| crystal | symmetry | system | method | atomic volume [A^3/atom] | expt. |
|---|---|---|---|---|---|
| KNbO3 (potassium niobium oxide) | Pm-3m | +1% axial strain in the [001] direction | HSE06 hybrid DFT | 12.7 | unstrained KNbO3 (P4mm): volume 12.98 Å³/atom (diffraction) |